Computed values

* trigonal Cd6SeSTe4 (P3, #143), ε_[1-100] = +2.4%, uniaxial: r2SCAN volume 32.6 Å³/atom
* orthorhombic BaPbZnO3 (Imm2, #44), at a pressure of 2.5 GPa: PBEsol volume 16.0 Å³/atom
* tetragonal CeLaSb2Te2 (P4mm, #99), ε_[100] = -0.5%, uniaxial: PET-OMat-S (machine-learned potential) volume 30.5 Å³/atom
* AlB2-type CaSi2: LAK volume 20.2 Å³/atom; vs experimental value: CaSi2 (P-3m1): volume 22.25 Å³/atom (diffraction)
* delafossite AgCrO2: r2SCAN volume 12.0 Å³/atom; vs experimental value: volume 11.90 Å³/atom (diffraction)
* monoclinic SnIn (C2/m, #12): PBEsol volume 25.8 Å³/atom
* orthorhombic Ta2Ti2CN3 (Pmm2, #25): PBE volume 10.4 Å³/atom
* Co2GeSi (P21), -1.6% biaxial strain in the (100) plane: PET-OMAD-S (machine-learned potential) volume 11.0 Å³/atom
* berlinite (AlPO4) (P3121, #152), (11-20)-plane biaxial strain: -2.4%: PBE volume 13.2 Å³/atom; vs experimental value: unstrained AlPO4 (P3121): volume 12.89 Å³/atom (diffraction)
* monoclinic ZnGeN2 (P21/c, #14), ε_[100] = -1%, uniaxial: PBE volume 12.3 Å³/atom; vs experimental value: unstrained ZnGeN2 (Pna21): volume 11.40 Å³/atom (diffraction)
* monoclinic Fe3NiB4 (Cm, #8), ε_[100] = -1%, uniaxial: PBE volume 7.9 Å³/atom
* tetragonal NiCu2Zn (P4/mmm, #123), ε_[110] = +1.6%, uniaxial: PBE volume 12.1 Å³/atom; vs experimental value: unstrained NiCu2Zn (P4/mmm): volume 12.01 Å³/atom (diffraction)
* rock salt RbF (Fm-3m, #225), (110)-plane biaxial strain: -3%: PBE volume 22.9 Å³/atom; vs experimental value: unstrained RbF (Fm-3m): volume 22.43 Å³/atom (diffraction)
* tetragonal WSi2: PBE volume 13.7 Å³/atom; vs experimental value: volume 13.48 Å³/atom (diffraction)
* orthorhombic TiNbSe4 (Cmmm, #65): PBE volume 23.5 Å³/atom
* Al2PAs (Pmn21): PBEsol volume 21.7 Å³/atom
* tetragonal ScHgInC2 (P-4m2, #115): PBE volume 18.2 Å³/atom
* TiHf2C2N (I4mm): MACE-MPA-0 (machine-learned potential) volume 11.5 Å³/atom
* monoclinic Fe3Co2Ni (P2/m, #10), (100)-plane biaxial strain: +1%: PBE volume 11.6 Å³/atom
* tetragonal Li2SrGa2 (I4/mmm, #139), (001)-plane biaxial strain: +1%: SCAN volume 22.3 Å³/atom
* Sn3S5Se (P3m1), +1% uniaxial strain along [11-20]: PBE+D3(BJ) volume 23.1 Å³/atom
* hexagonal InSi2N (P63/mmc, #194): MACE-MPA-0 (machine-learned potential) (remark: doubtful: it relaxed to a cell whose proportions differ from the given one's by over 8%) volume 17.6 Å³/atom
* rhombohedral Mg2TiSiO6 (R3, #146), (10-10)-plane biaxial strain: +1.6%: r2SCAN volume 9.7 Å³/atom
* orthorhombic CaZrGa2Si2 (Imm2, #44): PET-OMat-S (machine-learned potential) volume 19.2 Å³/atom
* tetragonal HfZrSi2O8 (I-4m2, #119), ε_[100] = -2.4%, uniaxial: PBEsol volume 10.6 Å³/atom
* SnSiO4 (Pmma): PBE volume 22.6 Å³/atom
* monoclinic HfZr2TiN4 (C2/m, #12), ε_[001] = +2%, uniaxial: PBEsol volume 11.2 Å³/atom
* monoclinic YSc2N3 (C2/m, #12): r2SCAN volume 12.5 Å³/atom
* tetragonal AgI: PBE+D3 volume 31.7 Å³/atom; vs experimental value: AgI (P6mm): volume 34.45 Å³/atom (diffraction)
* cubic SrRuO3 (Pm-3m, #221), at a pressure of 5 GPa: MACE-MPA-0 (machine-learned potential) volume 12.3 Å³/atom; vs experimental value: SrRuO3 (Pnma) at ambient pressure: volume 12.08 Å³/atom (diffraction)
* Sr2ZnWO6 (P21/c), +1.5% uniaxial strain along [010]: PBEsol volume 12.5 Å³/atom; vs experimental value: unstrained Sr2ZnWO6 (P21/c): volume 12.52 Å³/atom (diffraction)
* rhombohedral BaAg2Pb (R-3m, #166): PBE volume 31.2 Å³/atom